| Formula | Space group | Case | experimental value | Functional | Remark | Result |
|---|---|---|---|---|---|---|
| orthorhombic IrNiSi2 | #31 | - | - | PET-OMat-S (machine-learned potential) | without LO-TO splitting | highest Γ-point phonon frequency 456 cm^-1 |
| B2 YRh | - | - | - | DFT-PBE | doubtful | DOS within ~0.2 eV of EF 0.565 states/eV per atom; ⟨vF⟩ 4.853 10⁵ m/s |
| cubic strontium gallium tantalate | #225 | +2% biaxial strain parallel to (110) | - | HSE06@PBE | - | calculated band gap 5.66 eV |
| rhombohedral WTaCAl | #160 | - | - | MACE-MPA-0 (machine-learned potential) | - | incompressibility 177 GPa |
| In4Se3S | - | sheet, +1.6% biaxial strain in its plane | - | DFT-r2SCAN | - | average nearest-neighbor distance 2.622 Å; thickness excluding van der Waals radii 5.305 Å; shortest S–neighbor distance in the first coordination shell 2.556 Å; maximum distance from S to its first-shell neighbors 2.567 Å |
| cubic Ba2BiSbS6 | #225 | - | - | PET-OMat-S (machine-learned potential) | without LO-TO splitting | highest Γ-point phonon frequency 340 cm^-1 |
| monoclinic Ti2SiGe | #12 | shear strain of +3.6% between the [001] and [010] directions | - | DFT-r2SCAN | - | calculated band gap 0.00 eV |
| In3AlP4 | Amm2 | +1% uniaxial strain along [010] | - | DFT-PBE | - | hole effective mass (harmonic mean over directions) 0.174 m_e; total energy per atom referenced to zero strain 0.695 meV/atom; uniaxial stress σ (positive in tension) 0.902 GPa |
| rock-salt cesium fluoride | #225 | - | volume 27.11 Å³/atom (diffraction) | MACE-MPA-0+D3(BJ) (machine-learned potential) | - | mean atomic volume 27.4 Å3/atom |
| LiCaGaAs2 | P3m1 | -1.2% biaxial strain in the (0001) plane | - | DFT-r2SCAN | - | mean atomic volume 21.0 Å3/atom |
| tetragonal Ga2AlSb3 | #119 | - | - | PET-MAD-S 1.6+D3(BJ) (machine-learned potential) | - | elastic stiffness c44 35.93 GPa |
| trigonal SrZn2N2 | #164 | - | band gap 1.6 eV (powder) | DFT-r2SCAN | - | calculated Eg^dir 0.934 eV |
| orthorhombic FePtPdNi | #47 | +2.4% biaxial strain parallel to (010), zero out-of-plane strain | - | DFT-PBE | - | magnetic moment 1.19 Bohr magnetons per atom |
| monoclinic CrTiCN | #8 | - | - | revTPSS | - | magnetic moment 0.00 Bohr magnetons per atom |
| monoclinic CdMnTe2 | #8 | - | - | DFT-PBEsol | - | lattice parameter a 7.700 Å; b lattice parameter 4.512 Å; cell length c 7.740 Å; crystal density 5.531 g/cm³; average nearest-neighbor distance 2.704 Å; cell angle beta (conventional cell) 109.4 ° |
| rhombohedral Ru4GeSi3 | #146 | -1.2% axial strain in the [0001] direction | - | DFT-PBEsol | - | mean atomic volume 13.1 Å3/atom |
| tetragonal RbFe2Bi2 | #139 | antiferromagnetic order between adjacent (001) planes | - | PW91 | - | magnetic moment 0.00 Bohr magnetons per atom |
| zinc-blende SiGe | F-43m | -0.8% biaxial strain in the (001) plane | Si0.5Ge0.5 (alloy, amorphous): optical gap 1.45 eV (film, hydrogenated a-Si,Ge:H, about 50 at.% Ge, glow discharge, Tauc plot) | GW (G0W0@PBE) | - | calculated band gap 0.93 eV |
| orthorhombic Ga2Al3Sb5 | #44 | -2.25% biaxial strain parallel to (100) | - | PET-OMAD-S+D3(BJ) (machine-learned potential) | - | mean atomic volume 27.1 Å3/atom |
| tetragonal MoTiTe4 | #123 | -1.5% biaxial strain parallel to (001) | - | DFT-PBEsol | - | DOS within ~0.2 eV of EF 1.173 states/eV per atom; spin polarisation near the Fermi level -1.60 %; largest single-site spin moment (m_max) 1.109 μ_B; total energy per atom referenced to zero strain 3.210 meV/atom; avg. in-plane stress (+ = tension) -1.368 GPa |
| orthorhombic Sr2ZrO4 | #55 | +1% biaxial strain parallel to (010) | - | DFT-PBE | - | maximum distance from Sr to its first-shell neighbors 2.934 Å; lattice strain perpendicular to the (010) planes -1.024 % |
| monoclinic In3Cu5O4 | #5 | - | - | DFT-PBEsol | - | softest optical mode frequency at q = 0 (negative if unstable) 23.92 cm^-1 |
| rhombohedral Zn2TiGeO6 | #146 | - | - | DFT-PBE | - | softest optical mode frequency at q = 0 (negative if unstable) 120.4 cm^-1; mean electronic dielectric constant ε∞ 5.295 |
| monoclinic GaSc2AlN4 | #10 | - | - | DFT-PBE | - | softest optical mode frequency at q = 0 (negative if unstable) 136.7 cm^-1 |